When tetragonal LiPbIrF₆ [I4̄, tetragonal] is calculated with HSE06, the calculated band gap is 3.96 eV. We ran r²SCAN on BeB2O4 [Pna21] and found that its calculated band gap is 9.11 eV. We ran r²SCAN+U on rhombohedral BaCo₃V₂O₈(OH)₂ [R3̄m, rhombohedral] and found that its calculated band gap is 2.53 eV. When TiCoZnAl4 [P4/mmm] is calculated with r²SCAN, the calculated band gap is 0.00 eV. When monoclinic LiLuW₂O₈ [P2/c, monoclinic] is calculated with HSE06, the calculated band gap is 5.08 eV. We ran HSE06 on monoclinic KPtO(BO₃) [P2₁/m, monoclinic] and found that its calculated band gap is 1.90 eV. When parkerite (Ni₃Bi₂S₂) is calculated with r²SCAN, the calculated band gap is 0.00 eV. Measurements on it find a band gap of 0 eV (a metal, no gap). When orthorhombic HoSeF [Pnma, orthorhombic] is calculated with r²SCAN+rVV10 (remark: 4f levels left out), the calculated band gap is 3.23 eV. We ran r²SCAN+rVV10 on hexagonal Na₂LiAs [P6₃/mmc, hexagonal] and found that its calculated band gap is 1.04 eV. We ran r²SCAN on Tm2O3 [Pmn21] (remark: 4f levels left out) and found that its calculated band gap is 3.74 eV. Measurements on Tm2O3 (Ia-3) find a band gap of 5.4 eV (optical edge). When rhombohedral LiYS₂ [R3̄m, rhombohedral] is calculated with r²SCANh, the calculated band gap is 2.96 eV. We ran r²SCAN+U on orthorhombic Fe₂V₃O₈ [Cmc2₁, orthorhombic] and found that its calculated band gap is 0.53 eV. We ran GGA-PBE on tetragonal LiErO₂ [I4₁/amd, tetragonal] (remark: 4f levels left out) and found that its calculated band gap is 4.16 eV. We ran HSE06 on tetragonal CaCeV₂O₈ [I4̄m2, tetragonal] and found that its calculated band gap is 3.24 eV. We ran r²SCAN+rVV10 on K2MgSc2S5 [R3m] and found that its calculated band gap is 1.51 eV. We ran HSE06 on c-ZrO₂ and found that its calculated band gap is 4.98 eV. When it is measured, the band gap is 5.8 eV (cubic fluorite, indirect).